First-principles data

Task: estimate the HSE03 result for Al substituting for Sn (site 2 of 2) in Sn2GeSiO8 (Pm) (25% Al) (remark: doubtful: the moment doesn't fit the electron count, so bands are partly filled on this k-mesh).
Answer: calculated largest eigenvalue gap in the neighborhood of the Fermi level 2.870 eV, calculated energy gap between occupied and unoccupied states 0.000 eV, total magnetic moment per cell 0.513 Bohr magnetons and maximum site-projected spin moment 0.322 Bohr magnetons

Task: estimate the HSE06@PBE result for a sheet of WSeTe.
Answer: calculated largest eigenvalue gap in the neighborhood of the Fermi level 1.966 eV and calculated energy gap between occupied and unoccupied states 1.966 eV

Q: What does r²SCAN give for Se substituting for N in gamma-Ge3N4 (Fd-3m) (1 in 16)?
A: The calculated largest eigenvalue gap in the neighborhood of the Fermi level is 0.332 eV and the calculated energy gap between occupied and unoccupied states is 0.000 eV.

Q: What does HSE03 give for GeO$_{6}$Sc$_{2}$Zn (R3)?
A: The calculated largest eigenvalue gap in the neighborhood of the Fermi level is 4.766 eV and the calculated energy gap between occupied and unoccupied states is 4.766 eV.

Task: estimate the HSEsol result for Hf$_{2}$O$_{8}$TiZr (P-4m2).
Answer: calculated largest eigenvalue gap in the neighborhood of the Fermi level 3.696 eV and calculated energy gap between occupied and unoccupied states 3.696 eV

Q: What does HSE06@PBE give for a neutral O vacancy defect in ordered Hf$_{0.5}$Zr$_{0.5}$O$_{2}$ (I4$_{1}$/a) (supercell size: 24 atoms)?
A: The calculated largest eigenvalue gap in the neighborhood of the Fermi level is 3.366 eV and the calculated energy gap between occupied and unoccupied states is 1.870 eV.

Q: What does GGA-PBEsol give for In substituting for Ge in kesterite Ag$_{2}$GeS$_{4}$Zn (I-4) (site fraction 1/4)?
A: The calculated largest eigenvalue gap in the neighborhood of the Fermi level is 0.758 eV and the calculated energy gap between occupied and unoccupied states is 0.000 eV.
In experiments on undoped Ag2GeS4Zn (phase not stated), the band gap is 2.5 eV (powder).

Task: estimate the r²SCAN result for neutral Li in an interstitial position in AsSSe$_{2}$Tl$_{3}$ (Cm) (supercell size: 28 atoms).
Answer: calculated largest eigenvalue gap in the neighborhood of the Fermi level 0.914 eV and calculated energy gap between occupied and unoccupied states 0.000 eV

Task: estimate the r²SCAN result for As substituting for S (next to 2 Cd and 2 Zn) in Cd$_{2}$S$_{3}$Zn (Imm2) (site fraction 1/15).
Answer: calculated largest eigenvalue gap in the neighborhood of the Fermi level 1.480 eV and calculated energy gap between occupied and unoccupied states 0.000 eV

Q: What does HSE give for Ga substituting for Zn (site 2 of 2) in P$_{2}$S$_{8}$Zn$_{3}$ (P-4n2) (site fraction 1/6)?
A: The calculated largest eigenvalue gap in the neighborhood of the Fermi level is 2.026 eV and the calculated energy gap between occupied and unoccupied states is 0.000 eV.
Measurements on undoped P2S8Zn3 (P-4n2) find a band gap of 3.12 eV (optical).

Q: What does PBE+rVV10L give for In4P3As (P1)?
A: The calculated largest eigenvalue gap in the neighborhood of the Fermi level is 0.342 eV and the calculated energy gap between occupied and unoccupied states is 0.342 eV.

Task: estimate the GGA-PBE result for BaO$_{3}$Zr (P6$_{3}$/mmc).
Answer: calculated largest eigenvalue gap in the neighborhood of the Fermi level 3.176 eV and calculated energy gap between occupied and unoccupied states 3.176 eV
Experimentally, BaO3Zr (Pm-3m) has a band gap of 5.02 eV (powder, diffuse reflectance).

Q: What does DFT-LDA give for Ge substituting for Si in SiO2 (P6322) (1 in 12)?
A: The calculated largest eigenvalue gap in the neighborhood of the Fermi level is 4.874 eV and the calculated energy gap between occupied and unoccupied states is 4.874 eV.
In the lab, undoped SiO2 (phase not stated) shows a band gap of 9.1 eV (298 K).

Task: estimate the AM05 result for a neutral Cd vacancy in CdBiO2Br (P21/m) (30-atom cell).
Answer: calculated largest eigenvalue gap in the neighborhood of the Fermi level 2.438 eV and calculated energy gap between occupied and unoccupied states 0.216 eV
Measurements on CdBiO2Br (alloy, I4/mmm) find a band gap of 2.76 eV (nanostructure, diffuse reflectance).

Q: What does PBE0 give for ordered Cd$_{0.5}$Zn$_{0.5}$Te (P3m1)?
A: The calculated largest eigenvalue gap in the neighborhood of the Fermi level is 2.160 eV and the calculated energy gap between occupied and unoccupied states is 2.160 eV.

Task: estimate the GGA-PBEsol result for a neutral Al-on-Li antisite (5-fold site) in Li4AlTaO6 (Amm2) (36-atom cell) (remark: doubtful: the moment doesn't fit the electron count, so bands are partly filled on this k-mesh).
Answer: calculated largest eigenvalue gap in the neighborhood of the Fermi level 3.370 eV and calculated energy gap between occupied and unoccupied states 0.000 eV

Task: estimate the HSE03 result for Al$_{4}$In$_{4}$N$_{12}$ScY$_{3}$ (P3m1).
Answer: calculated largest eigenvalue gap in the neighborhood of the Fermi level 2.461 eV and calculated energy gap between occupied and unoccupied states 2.461 eV

Q: What does GGA-PBEsol give for Al substituting for Ge (site 1 of 2) in Ge$_{2}$O$_{8}$SiSn (Imm2) (site fraction 1/6)?
A: The calculated largest eigenvalue gap in the neighborhood of the Fermi level is 2.053 eV and the calculated energy gap between occupied and unoccupied states is 0.000 eV.

Task: estimate the HSE03 result for Mo2S3Te (P3m1).
Answer: calculated largest eigenvalue gap in the neighborhood of the Fermi level 0.428 eV and calculated energy gap between occupied and unoccupied states 0.428 eV

Q: What does HSE06@PBE give for Zr substituting for Hf in t-HfO$_{2}$ (site fraction 1/8)?
A: The calculated largest eigenvalue gap in the neighborhood of the Fermi level is 6.460 eV and the calculated energy gap between occupied and unoccupied states is 6.460 eV.
When undoped HfO2 (monoclinic, P21/c) is measured, the band gap is 5.7 eV.

Q: What does HSE06@PBE give for C substituting for N (site 4 of 8) in GeHf5N8 (Pm) (6.25% C)?
A: The calculated largest eigenvalue gap in the neighborhood of the Fermi level is 2.343 eV, the calculated energy gap between occupied and unoccupied states is 2.343 eV, the total magnetic moment per cell is 1 Bohr magnetons and the maximum site-projected spin moment is 0.239 Bohr magnetons.

Q: What does HSE give for a neutral B vacancy defect (next to 3 N) in B$_{6}$N$_{5}$P (P31m) (supercell size: 36 atoms)?
A: The calculated largest eigenvalue gap in the neighborhood of the Fermi level is 2.059 eV, the calculated energy gap between occupied and unoccupied states is 0.941 eV, the total magnetic moment per cell is 1 Bohr magnetons and the maximum site-projected spin moment is 0.207 Bohr magnetons.

Q: What does GGA-PBE give for C substituting for N (site 2 of 4) in AlN$_{3}$Sc$_{2}$ (P2/m) (4.17% C doping)?
A: The calculated largest eigenvalue gap in the neighborhood of the Fermi level is 0.208 eV and the calculated energy gap between occupied and unoccupied states is 0.000 eV.

Task: estimate the r²SCAN result for a neutral Sn vacancy defect (site 2 of 2) in O$_{8}$PbSn$_{3}$ (Cmmm) (supercell size: 24 atoms).
Answer: calculated largest eigenvalue gap in the neighborhood of the Fermi level 0.521 eV and calculated energy gap between occupied and unoccupied states 0.000 eV

Task: estimate the GGA-PBEsol result for As substituting for Te in ordered BeTe$_{0.75}$Se$_{0.25}$ (P-43m) (site fraction 1/12).
Answer: calculated largest eigenvalue gap in the neighborhood of the Fermi level 1.659 eV and calculated energy gap between occupied and unoccupied states 0.000 eV

Task: estimate the HSE06@PBE result for AlGaO$_{3}$ (Cc).
Answer: calculated largest eigenvalue gap in the neighborhood of the Fermi level 5.183 eV and calculated energy gap between occupied and unoccupied states 5.183 eV
As measured, AlGaO3 (alloy, R-3c) has a band gap of 6.45 eV (film, XPS energy-loss onset).

Task: estimate the GGA-PBE result for a neutral Cl vacancy defect in Br$_{2}$ClTl$_{3}$ (P-6m2) (biaxial ε$_{∥}$ = -2.4%, (0001) plane in the ordered lattice's basis, cell size 24 atoms) (remark: doubtful: the moment doesn't fit the electron count, so bands are partly filled on this k-mesh).
Answer: calculated largest eigenvalue gap in the neighborhood of the Fermi level 1.778 eV and calculated energy gap between occupied and unoccupied states 0.000 eV

Task: estimate the HSE result for ordered Sc$_{0.625}$Al$_{0.375}$N (P-6m2).
Answer: calculated largest eigenvalue gap in the neighborhood of the Fermi level 2.487 eV and calculated energy gap between occupied and unoccupied states 2.487 eV

Task: estimate the revTPSS result for a neutral Sb-on-As antisite in ordered AlAs$_{0.5}$Sb$_{0.5}$ (R3m) (supercell size: 28 atoms).
Answer: calculated largest eigenvalue gap in the neighborhood of the Fermi level 0.772 eV and calculated energy gap between occupied and unoccupied states 0.772 eV

Task: estimate the B3LYP+D3(BJ) result for a neutral Na-on-Sb antisite (site 2 of 2) in NaSb (P2$_{1}$/c) (supercell size: 32 atoms).
Answer: calculated largest eigenvalue gap in the neighborhood of the Fermi level 1.165 eV and calculated energy gap between occupied and unoccupied states 1.165 eV
Experimentally, undoped NaSb (P21/c) has a band gap of 0.82 eV.

Task: estimate the GGA-PBE result for CdZn2S3 (P3m1).
Answer: calculated largest eigenvalue gap in the neighborhood of the Fermi level 1.387 eV and calculated energy gap between occupied and unoccupied states 1.387 eV

Q: What does GGA-PBEsol give for As substituting for S in PtS (P4$_{2}$/mmc) (-1% (001) epitaxial strain, dopant fraction 1/16)?
A: The calculated largest eigenvalue gap in the neighborhood of the Fermi level is 0.456 eV and the calculated energy gap between occupied and unoccupied states is 0.000 eV.
Experiment gives undoped PtS (P42/mmc) an optical gap of 1.4 eV (at an unstated temperature, by diffuse reflectance).